Simulation summary

Cu₃Ti [I4/mmm], lattice fixed to that of TiAl₃
functional: MACE-MPA-0 (machine-learned potential)
remark: without LO-TO splitting
highest optical phonon frequency at Γ: 173 1/cm

Ca₃PbSe₆Sn₂ [C2/m]
functional: SevenNet-0 (machine-learned potential)
remark: without LO-TO splitting
highest optical phonon frequency at Γ: 144 1/cm

SrEuCu2As2 [P-3m1], on the lattice of SrCaCu2As2
functional: PET-OMat-S (machine-learned potential)
remark: without LO-TO splitting
highest optical phonon frequency at Γ: 211 1/cm

Cs2NaLiSe2 [P-4m2]
functional: PET-MAD-S 1.6 (machine-learned potential)
remark: without LO-TO splitting
highest optical phonon frequency at Γ: 273 1/cm

Hg₂STe₃Zn₂ [Pm]
functional: PET-OMat-S (machine-learned potential)
remark: without LO-TO splitting
highest optical phonon frequency at Γ: 221 1/cm

scheelite-type HfSiO4 [I41/a], +2.4% biaxial strain in the (110) plane
functional: DFT-PBEsol
remark: without LO-TO splitting
highest optical phonon frequency at Γ: 864 1/cm
experiment: unstrained HfSiO4 (I41/amd): highest zone-centre phonon 1018 cm⁻¹ (Raman spectroscopy)

Pt₂RhSn [P4/mmm], ε_[110] = -1.2%, uniaxial
functional: DFT-HSE06
remark: without LO-TO splitting
highest optical phonon frequency at Γ: 210 1/cm

AgGaV₂ [P4/mmm]
functional: DFT-PBEsol
remark: without LO-TO splitting
highest optical phonon frequency at Γ: 276 1/cm